According to HSE06@PBE, MgZn3O4 in Pm (at 4 GPa) has a calculated minimum direct band gap of 3.089 eV. Experimentally, Mg0.25Zn0.75O (alloy, wurtzite, P63mc) has a band gap of 3.8 eV (film, 300 K, optical absorption). According to revTPSS, the magnesium zinc oxide Mg3ZnO4 in P4/mmm has a calculated minimum direct band gap of 3.297 eV. At the HSE06@PBE level, Ge2Si3 in C2/m shows a calculated minimum direct band gap of 1.345 eV. According to HSE06@PBE, Cd6S3Se2Te in Cm (-1.5% uniaxial deformation along [001], cell otherwise fixed) has a calculated minimum direct band gap of 1.359 eV.